PBEsol predicts that CaPdS2O [Cmcm] has a volume of 17 Å³ per atom.
LDA gives Sn3S2Se [C2/c, No. 15] a volume of 24 Å³ per atom.
PBEsol gives MoS2 [P4_2/mnm, No. 136] a volume of 18 Å³ per atom. Measurements on MoS2 (R3m) find a volume of 17.68 Å³/atom (diffraction).
r²SCAN gives LiCuGeSe3 [P1] a volume of 22 Å³ per atom.
PBEsol+U predicts that CsMnBr3 [P63/mmc] (-2% biaxial strain in the (0001) plane) (remark: not the ground state) has a volume of 31 Å³ per atom. Measurements on unstrained CsMnBr3 (P63/mmc) find a volume of 32.76 Å³/atom (diffraction).
PBEsol predicts that Cr4Ta5 [I4/mmm, No. 139] (-3% biaxial strain in the (110) plane) has a volume of 14 Å³ per atom.
PET-OMat-S (machine-learned potential) predicts that MgCd2ZnTe4 [R3m] (R3m order with 40% unlike pairs) has a volume of 34 Å³ per atom.
PBEsol predicts that AmO2 [I41/amd] has a volume of 17 Å³ per atom. Measurements on AmO2 (Fm-3m) find a volume of 12.95 Å³/atom (diffraction).
PBEsol predicts that Al2Co5Ti3 [P4/mmm, No. 123] (+2.4% biaxial strain in the (001) plane) has a volume of 12 Å³ per atom.
r²SCAN gives Al3CuPt3 [R3m, No. 160] a volume of 15 Å³ per atom.
HISS gives cubic perovskite PbBaO3 a volume of 15 Å³ per atom. In experiments on PbBaO3 (C2/m), the volume is 15.47 Å³/atom (diffraction).
r²SCAN gives eta-Sn4Au [Ccce, No. 68] (+2.4% uniaxial strain along [100]) a volume of 26 Å³ per atom. In experiments on unstrained Sn4Au (Aea2), the volume is 24.84 Å³/atom (diffraction).